DFT results

Experimentally, unstrained ZnO (P63mc) has a volume of 11.90 Å³/atom (298 K, diffraction). wurtzite ZnO [P63mc] (+2.4% biaxial strain in the (10-10) plane) was studied in r2SCAN, where its volume equals 12 Å³/atom.
orthorhombic intermetallic CaLuRh2 [Cmmm] was studied in WC, where its density of states within about 0.4 eV of the Fermi level equals 0.380 states/eV per atom.
tetragonal VPdNi2Ge2 (vanadium palladium nickel germanide) [P4mm] was studied in PBEsol (remark: without LO-TO splitting), where its top optical phonon equals 298 cm-1.
In experiments on HgO2 (Pbca) at ambient pressure, the volume is 14.62 Å³/atom (diffraction). cubic mercuric peroxide [Pa-3] (P = 5 GPa) was studied in BEEF-vdW, where its volume equals 14 Å³/atom.
Experimentally, Be4TeO7 (F-43m) has a volume of 9.06 Å³/atom (diffraction). Within r2SCAN, cubic Be4TeO7 [F-43m] is found to have a volume of 9 Å³/atom.
Within r2SCAN, hexagonal intermetallic Fe3GaSn2 [P6/mmm] is found to have a largest spin moment on one atom of 2.479 μB.
orthorhombic Cs4CdHgBr2 (cesium cadmium mercury bromide) [Amm2] was studied in HSE06, where its theoretical band gap equals 0.0 eV.
hexagonal V4GaSiC2 [P-6m2] was studied in HSE06, where its theoretical band gap equals 0.0 eV.
Sn3SiO8 [Immm] was studied in PBEsol (remark: without LO-TO splitting), where its top optical phonon equals 797 cm-1.
Within vdW-DF3-opt2, cubic intermetallic Hf2ZnGa [Fm-3m] is found to have a density of states within about 0.2 eV of the Fermi level of 0.855 states/eV per atom and a mean Fermi velocity of 3.723 10⁵ m/s.
rhombohedral Y2NO [R-3m] was studied in r2SCAN, where its density of states within about 0.2 eV of the Fermi level equals 0.245 states/eV per atom, its mean Fermi velocity equals 8.035 10⁵ m/s, its Drude plasma energy (mean over directions) equals 5.842 eV, its Drude plasma energy (in the basal plane) equals 6.038 eV, its Drude plasma energy (along c) equals 5.428 eV and its resistivity times mean free path, ρλ (mean over directions) equals 12.81 10⁻¹⁶ Ω m².
Experimentally, Ga2O3 (β, C2/m) has a thermal conductivity of 21 W/(m K). Within PET-OMAD-S (machine-learned potential), corundum-type gallium sesquioxide is found to have a mean lattice thermal conductivity at 300 K of 13.94 W/(m K), a lattice thermal conductivity across the c axis at 300 K of 12.97 W/(m K), a lattice thermal conductivity along the c axis at 300 K of 15.90 W/(m K) and a mean lattice thermal conductivity at 300 K with a single isotope of each element of 14.06 W/(m K).